Calculated properties

Within DFT (PBE), InSn (P63/mmc) is found to have a volume of 30.6 Å^3/atom.
BaSr2Ti3O9 (P-3m1) (-0.5% biaxial strain in the (0001) plane) was studied in SevenNet-0 (machine-learned potential), where its volume equals 12.5 Å^3/atom.
Within PET-OMat-S (machine-learned potential), Nb7HfC2N6 (Pmm2, no. 25) (-2.4% equibiaxial strain in (100)) is found to have a volume of 10.8 Å^3/atom.
CTi3O8 (R3m, no. 160) was studied in MACE-MPA-0 (machine-learned potential), where its volume equals 20.1 Å^3/atom.
Within SevenNet-0 (machine-learned potential), InGa2BN4 (Cm) is found to have a volume of 11.1 Å^3/atom.
Fe5B2Si (I4/mcm, no. 140) was studied in PET-OMat-S (machine-learned potential), where its volume equals 9.7 Å^3/atom.
Experiment gives NbO (Pm-3m) a volume of 12.44 Å³/atom (diffraction). NbO (Pm-3m) was studied in MACE-MPA-0 (machine-learned potential), where its volume equals 12.8 Å^3/atom.
Within DFT-LDA, AgCuNiIn (F-43m) is found to have a volume of 14.2 Å^3/atom.
Within PET-OMat-S (machine-learned potential), Ga6PAs2Sb3 (P3m1, no. 156) is found to have a volume of 26.3 Å^3/atom.
ordered Ta0.5Nb0.5Co3 (P4/mmm, no. 123) was studied in SevenNet-0 (machine-learned potential), where its volume equals 12.1 Å^3/atom.
Measurements on K2PtI6 (P4/mnc) find a volume of 37.90 Å³/atom (diffraction). K2PtI6 (Fm-3m) was studied in DFT (PBE), where its volume equals 41.2 Å^3/atom.
Within rev-vdW-DF2, MoWSe2Te2 (P3m1, no. 156) (uniaxial strain ε = +1.6% along [1-100]) is found to have a volume of 23.1 Å^3/atom.
Within PBE+D3(BJ), GaAgCl4 (C2/m, no. 12) is found to have a volume of 23.0 Å^3/atom.
Within DFT-LDA, Al2SbBi (P4mm, no. 99) is found to have a volume of 26.4 Å^3/atom.
Measurements on unstrained SiC (P63mc) find a volume of 10.34 Å³/atom (diffraction). Within PET-OMAD-S (machine-learned potential), 2H-SiC (P63mc) (-1% biaxial strain in the (0001) plane) is found to have a volume of 10.2 Å^3/atom.
ordered Sc0.5Al0.5N (P3m1, no. 156) (uniaxial strain ε = +0.75% along [0001]) was studied in DFT (r2SCAN), where its volume equals 12.4 Å^3/atom.
ordered ZnS0.6Se0.4 (R3m, no. 160) (uniaxial strain ε = +1% along [1-100]) was studied in PET-MAD-S 1.6 (machine-learned potential), where its volume equals 20.9 Å^3/atom.
Experiment gives BP (F-43m) a volume of 11.77 Å³/atom (diffraction). c-BP was studied in DFT-LDA, where its volume equals 11.3 Å^3/atom.
Within SevenNet-l3i5+D3(BJ) (machine-learned potential), ordered In0.5Ga1.5O3 (R3, no. 146) is found to have a volume of 10.6 Å^3/atom.
Within rev-vdW-DF2, Ge2SbAsTe5 (P3m1, no. 156) is found to have a volume of 28.8 Å^3/atom.
Cu4Cd3O7 (Imm2, no. 44) was studied in SevenNet-0 (machine-learned potential), where its volume equals 12.3 Å^3/atom.
Within DFT (PBE), IrRu (P4/mmm, no. 123) is found to have a volume of 14.1 Å^3/atom.
In the lab, unstrained ScB2 (P6/mmm) shows a volume of 10.08 Å³/atom (diffraction). AlB2-type ScB2 (uniaxial strain ε = -0.5% along [1-100]) was studied in DFT (r2SCAN), where its volume equals 10.1 Å^3/atom.
VNbSe5 (Pmn21, no. 31) was studied in DFT (r2SCAN), where its volume equals 27.4 Å^3/atom.